DFT results

GdPd2In (Immm, #71) / PBEsol+U / magnetic moment per atom 1.8 μB per atom
YAlWO6 (P312, #149) / PBEsol / mean atomic volume 12 A^3/atom
ScCa2BiO6 (R3) / SevenNet-0 (machine-learned potential) / mean atomic volume 14 A^3/atom
Cs3PS3 (R3m), +1.5% uniaxial strain along [1-100] / BLYP (remark: doubtful: it relaxed to a cell whose proportions differ from the given one's by over 8%) / calculated smallest valence-to-conduction band gap at the same k-point 2.570 eV
ZrGeO4 (C2221, #20) / rigid-ion Morse (force field) / B0 101 GPa [experiment: ZrGeO4 (I41/a): bulk modulus = 238 GPa (high-pressure angle-dispersive powder X-ray diffraction)]
ordered Hf0.5Zr0.5B2 (Pmma, #51), 2/2 superlattice / PET-MAD-S 1.6 (machine-learned potential) / B0 193 GPa
PbSn5Se6 (C2/m, #12), +1.2% [001]/[010] shear strain / r2SCAN (remark: without LO-TO splitting) / highest phonon wavenumber at q = 0 (without LO–TO splitting) 144 cm⁻¹
Hf2Pt2AlSb (I-42d, #122) / r2SCAN / electron effective mass 0.74 m_e
NbSi4C5 (P3m1) / PBEsol / calculated energy band gap 0.0 eV
NbCrCo (Imma, #74), under 6 GPa pressure / PET-OMat-S (machine-learned potential) / minimum optical phonon frequency ω_min at the Γ point (imaginary modes negative) 127.4 cm⁻¹
Mg4LaY (F-43m, #216) / LDA / mean density of states in a window of roughly ±0.2 eV centred on EF 1.134 states/eV per atom
InGaAlN3 (P3m1, #156) / LDA (remark: doubtful) / harmonic average of the effective mass of holes over crystal directions 0.430 m_e
Ir2PtNi (I-4m2, #119), (001) in-plane biaxial strain of +1.5%, no out-of-plane cell relaxation / HSE06 / calculated energy band gap 0.0 eV
AlScO3 (P21/m) / PBEsol (remark: without LO-TO splitting) / highest phonon wavenumber at q = 0 (without LO–TO splitting) 843 cm⁻¹
ordered Mg0.25Cd0.75Se (P-43m, #215) / LDA / formation energy referenced to the F-43m phases of MgSe and CdSe 1.829 meV per atom
CdZn5S4Se2 (P3m1, #156), under 2 GPa pressure / DD-RSH-CAM / calculated smallest valence-to-conduction band gap at the same k-point 3.210 eV